We ran r2SCAN+rVV10 on CsSnTe2 (I4/mcm, tetragonal) and found that its ΔE_f is -0.69 eV per atom.

We ran r2SCAN on a Zr4Mn3Fe3Si2(10-12) slab (P-6m2, hexagonal) and found that its surface energy σ is 2.17 J/m².

When MgB12H12 (R-3, rhombohedral) is calculated with HSE06, the theoretical minimum direct band gap is 6.23 eV.

When the (101) surface of Sr4As2O (P4/nmm) is calculated with r2SCAN, the surface energy σ is 0.52 J/m².

When AgGePH3Br3 (Cc) is calculated with HSE06, the mean atomic volume is 25.8 Å³/atom.

We ran r2SCAN on a neutral oxygen vacancy defect (Vac_O) in monoclinic ZrO2 and found that its change in net spin moment caused by a single vacancy is 0.00 μB.

We ran r2SCAN on SrIBr (P-3m1, trigonal) and found that its theoretical E_gap is 4.71 eV. When SrIBr (Pnma) is measured, the optical gap is 5.7 eV (78 K).

When SrMg2Ga2N4 (P4/m, tetragonal) is calculated with r2SCAN, the density ρ is 4.78 g cm⁻³, the E_hull (compound itself excluded from the hull) is -31 meV atom⁻¹ and the cohesive energy (E_coh) is 4.17 eV per atom. Experiment gives SrMg2Ga2N4 (tetragonal, I4/m) a density of 4.77 g/cm³ (173 K, calculated from X-ray cell).

We ran r2SCAN on Fe2VSi (P4_2/mmc, tetragonal) and found that its B_0 is 178 GPa.

We ran r2SCAN on CsTa14W2Si16N40 (C2, monoclinic) and found that its mean atomic volume is 13.0 Å³/atom.

We ran r2SCAN on Cs5Ge3 (P1, triclinic) and found that its mean atomic volume is 62.3 Å³/atom.

We ran QSGW with the vertex on Sr4Bi2O (I4/mmm, tetragonal) and found that its fundamental gap from vertex-corrected quasiparticle self-consistent GW is 2.00 eV and its lowest direct QP bandgap (QSGW incl. vertex correction) is 2.10 eV.